First-principles data

PdS$_6$Br$_2$ in P-1
functional: rev-vdW-DF2
mean electron mass: 1.08 m_e

ScNbCu4Ga2 in P4/mmm
functional: rMS-RPBEl
computed band gap: 0.00 eV

C$_4$H$_{10}$Cl$_2$N$_{10}$Zn in C2/c, under 8 GPa pressure
functional: r2SCAN+rVV10
volume: 8.5 Å³/atom
experiment: C4H10Cl2N10Zn (C2/c) at ambient pressure: volume 11.06 Å³/atom (120 K, diffraction)

CoCu$_3$ in Cmmm
functional: optPBE-vdW
net moment: 0.31 μB/atom

Pb4H6Cl10Si4 in P-1
functional: rVV10
remark: without LO-TO splitting
top optical phonon: 1688 cm-1

Mn$_4$CuAgGa$_2$ in Pm, same cell size and shape as V$_4$CuAgGa$_2$
functional: HSE06
net moment: 1.98 μB/atom

ordered Fe$_3$Sn$_{0.5}$Si$_{0.5}$ in R-3m
functional: BEEF-vdW
density of states within about 0.2 eV of the Fermi level: 0.750 states/eV per atom
spin polarisation near the Fermi level: -18.03 %
largest spin moment on one atom: 2.495 μB

LiOsCl6 in R-3
functional: SevenNet-0 (machine-learned potential)
bulk modulus: 18 GPa

ScO$_2$ in I4$_1$/amd
functional: PBEsol
energy of formation: -2.51 eV/atom

Y2Si2O7 in Fd-3m, +1% uniaxial strain along [110], other dimensions held
functional: HSE06
computed smallest direct gap: 6.747 eV

Ta$_8$Co in I4/mmm, -3% biaxial strain parallel to (001)
functional: EAM (force field)
energy relative to the unstrained cell: 15.95 meV/atom
mean in-plane stress, positive in tension: -4.835 GPa

WSn$_2$PtS$_8$ in P2/m
functional: TPSS
remark: doubtful: it includes the strain energy of another functional's geometry
energy of formation: -0.32 eV/atom